When Sr2WAgO6 [C2/m, #12] is calculated with AM05, the density of states within about 0.2 eV of the Fermi energy is 0.315 states/eV per atom.
When Mn4Ga [I4/m] is calculated with PBEsol, the mass per unit volume is 8.719 g/cm^3, the mean NN distance is 2.395 Å, the lattice constant a is 6.298 Å, the cell length c is 2.780 Å and the average Mn-site bond length (12 nearest neighbors) is 2.539 Å.
When FePt3 [I4/mmm, #139] is calculated with PBEsol, the density of states within about 0.2 eV of the Fermi energy is 1.106 states/eV per atom, the average band velocity magnitude at E_F is 2.777 10⁵ m/s, the spin polarisation near the Fermi level is -7.36 %, the largest single-site spin moment (m_max) is 3.075 μ_B and the μ_orb of the most magnetic element is 0.094 μ_B. As measured, FePt3 (Pm-3m) has an ordered moment of 3.3 μB (for Fe, neutron diffraction).
We ran r2SCAN on LaZnGa [C2/m, #12] and found that its formation enthalpy is -0.61 eV per atom.
We ran PBEsol on Ta3W4 [I4/mmm] (remark: without LO-TO splitting) and found that its highest-frequency Γ mode without LO–TO splitting is 206 cm⁻¹.
We ran r2SCAN on NaMg2AlSe4 [I-42m] and found that its polycrystalline shear modulus in the Voigt-Reuss-Hill approximation is 14.01 GPa, its E_Hill is 37.90 GPa, its C11 is 67.53 GPa, its C12 is 35.28 GPa and its C13 is 39.27 GPa.
When AlPO4 [P6422] (+1% biaxial strain in the (0001) plane) is calculated with r2SCAN, the calculated energy band gap is 6.22 eV. When unstrained AlPO4 (phase not stated) is measured, the optical gap is 8.1 eV.
When Ti5TaSb2 [P-4m2, #115] ([001] axis strained uniaxially by -2%) is calculated with r2SCAN, the average lateral strain is 0.562 %.